Simulation summary

We ran TASK on neutral antisite tellurium on the selenium sublattice (Te_Se) (site 1 of 2) in trigonal MoSeTe (space group P-3m1, no. 164) (36-atom cell) and found that its computed max. energy gap near E_F is 0.520 eV and its computed E_LUMO − E_HOMO is 0.520 eV.
We ran HSE12s on a tin-on-lead substitution (Sn_Pb) in orthorhombic sodium lead iodide (Na2PbI4) (space group Cmmm, no. 65) (1 in 4) and found that its computed max. energy gap near E_F is 3.097 eV and its computed E_LUMO − E_HOMO is 3.097 eV.
We ran r2SCAN meta-GGA on a gallium-on-zinc substitution (Ga_Zn) (site 4 of 5) in monoclinic MgZn5S4Se2 (space group Cm, no. 8) (1 in 10) and found that its computed max. energy gap near E_F is 1.906 eV and its computed E_LUMO − E_HOMO is 0.000 eV.
We ran r2SCAN meta-GGA on HfVF6 (space group Fm-3m) and found that its computed max. energy gap near E_F is 2.394 eV and its computed E_LUMO − E_HOMO is 2.394 eV.
We ran DD-r²SCANH on monoclinic strontium phosphide (SrP2) (space group P2_1/c, no. 14) and found that its computed max. energy gap near E_F is 1.612 eV and its computed E_LUMO − E_HOMO is 1.612 eV. Experimentally, SrP2 (P21/c) has a band gap of 1.3 eV (UV-vis spectroscopy).
When an indium-on-silicon substitution (In_Si) in β-K2SO4-type Ba2SiO4 (1 in 4) is calculated with GGA-PBEsol, the computed max. energy gap near E_F is 2.847 eV and the computed E_LUMO − E_HOMO is 0.000 eV.
We ran r2SCAN meta-GGA on a selenium-on-sulfur substitution (Se_S) in tetragonal magnesium copper gallium sulfide (Mg2CuGaS4) (space group I-42m, no. 121) (1 in 16) and found that its computed max. energy gap near E_F is 2.011 eV and its computed E_LUMO − E_HOMO is 2.011 eV.
When neutral antisite gallium on the phosphorus sublattice (Ga_P) in orthorhombic ordered Ga0.25Al0.75P0.25As0.75 (space group Amm2, no. 38) (64-atom cell) is calculated with WC (remark: doubtful: the moment doesn't fit the electron count, so bands are partly filled on this k-mesh), the computed max. energy gap near E_F is 0.520 eV and the computed E_LUMO − E_HOMO is 0.000 eV.
When neutral antisite copper on the tellurium sublattice (Cu_Te) in orthorhombic ordered RbCuS0.5Te0.5 (space group Amm2, no. 38) (36-atom cell) is calculated with HSE06 hybrid DFT (remark: doubtful), the computed max. energy gap near E_F is 1.158 eV.
When P substituting for S in Ga2SSeTe (space group Cm) (1 in 6) is calculated with GGA-PBEsol, the computed max. energy gap near E_F is 0.682 eV and the computed E_LUMO − E_HOMO is 0.000 eV.
We ran GGA-PBEsol on a neutral strontium vacancy (V_Sr) (6-fold site) in rhombohedral strontium tin oxide (Sr4SnO6) (space group R-3c, no. 167) (44-atom cell) and found that its computed max. energy gap near E_F is 3.077 eV and its computed E_LUMO − E_HOMO is 0.000 eV.
When a silicon-on-nitrogen substitution (Si_N) in rhombohedral P4N3Cl11 (space group R3, no. 146) (1 in 6) is calculated with HSE03, the computed max. energy gap near E_F is 1.765 eV, the computed E_LUMO − E_HOMO is 1.765 eV, the total magnetization of the cell is 1 Bohr magnetons and the maximum local spin moment is 0.285 Bohr magnetons.
We ran N12-SX on monoclinic Bi3PS3 (space group P2_1/m, no. 11) and found that its computed max. energy gap near E_F is 1.107 eV and its computed E_LUMO − E_HOMO is 1.107 eV.
We ran HSE06 hybrid DFT on tetragonal cadmium manganese sulfide (Cd4MnS5) (space group I-4, no. 82) and found that its computed max. energy gap near E_F is 1.961 eV, its computed E_LUMO − E_HOMO is 1.961 eV and its maximum local spin moment is 4.452 Bohr magnetons.
We ran PBEsol0 on rhombohedral La3SeO3 (space group R-3, no. 148) and found that its computed max. energy gap near E_F is 2.667 eV and its computed E_LUMO − E_HOMO is 1.282 eV.
We ran HSE06 hybrid DFT on the neutral oxygen self-interstitial (O_i) in oxide argyrodite Li6PO5Br (52-atom cell) and found that its computed max. energy gap near E_F is 5.066 eV, its computed E_LUMO − E_HOMO is 1.976 eV, its total magnetization of the cell is 2 Bohr magnetons and its maximum local spin moment is 1.371 Bohr magnetons.